First-principles data

LiInTe2 (P-4m2) by rev-vdW-DF2 (remark: without LO-TO splitting) → highest-frequency Γ mode without LO–TO splitting 339 cm-1
monoclinic indium monoselenide (No. 12), under 1.5 GPa pressure by r²SCAN+rVV10 (remark: without LO-TO splitting) → highest-frequency Γ mode without LO–TO splitting 224 cm-1; vs lab value: InSe (gamma (layered), R3m) at ambient pressure: highest zone-centre phonon 227 cm⁻¹ (Raman)
orthorhombic O₂TeZn₃ (No. 44) by MACE-MPA-0 (machine-learned potential) (remark: without LO-TO splitting) → highest-frequency Γ mode without LO–TO splitting 376 cm-1
marcasite-type RuSb2 (Pnnm), -0.75% biaxial strain in the (100) plane by GGA-PBEsol (remark: without LO-TO splitting) → highest-frequency Γ mode without LO–TO splitting 252 cm-1
rhombohedral Ni₂OSe (No. 166) by revPBE (remark: without LO-TO splitting) → highest-frequency Γ mode without LO–TO splitting 259 cm-1
orthorhombic Ga₄InN₅ (No. 71) by PET-OMat-S (machine-learned potential) (remark: without LO-TO splitting) → highest-frequency Γ mode without LO–TO splitting 604 cm-1
CdMg3SeTe3 (P4/mmm) by PET-OMat-S (machine-learned potential) (remark: without LO-TO splitting) → highest-frequency Γ mode without LO–TO splitting 181 cm-1
Zr3Si3N8 (R3) by PET-OMAD-S (machine-learned potential) (remark: without LO-TO splitting) → highest-frequency Γ mode without LO–TO splitting 877 cm-1
orthorhombic AgBi₂ (No. 63) by GGA-PBEsol (remark: without LO-TO splitting) → highest-frequency Γ mode without LO–TO splitting 107 cm-1
Mn2Co3Pt3 (Pmm2) by PET-OMat-S (machine-learned potential) (remark: without LO-TO splitting) → highest-frequency Γ mode without LO–TO splitting 248 cm-1
cubic Laves phase yttrium dialuminide, (001) plane strained biaxially by +1%, remaining dimensions unchanged by PET-MAD-S 1.6 (machine-learned potential) (remark: without LO-TO splitting) → highest-frequency Γ mode without LO–TO splitting 350 cm-1
orthorhombic CaCoF₄ (No. 65) by GGA-PBEsol (remark: without LO-TO splitting) → highest-frequency Γ mode without LO–TO splitting 479 cm-1
tetragonal hafnium oxide, shear strain of +4.5% between the [001] and [100] directions by GGA-PBEsol (remark: without LO-TO splitting) → highest-frequency Γ mode without LO–TO splitting 679 cm-1; vs lab value: unstrained HfO2 (P21/c): highest zone-centre phonon 773 cm⁻¹ (Raman scattering)
tetragonal AgCoZn₂ (No. 123), +1% biaxial strain parallel to (001) by PET-MAD-S 1.6 (machine-learned potential) (remark: without LO-TO splitting) → highest-frequency Γ mode without LO–TO splitting 236 cm-1
Y2ScInN4 (Cm), +1% biaxial strain in the (001) plane by GGA-PBEsol (remark: without LO-TO splitting) → highest-frequency Γ mode without LO–TO splitting 583 cm-1
monoclinic GaInNSb (No. 6) by PET-OMat-S (machine-learned potential) (remark: without LO-TO splitting) → highest-frequency Γ mode without LO–TO splitting 658 cm-1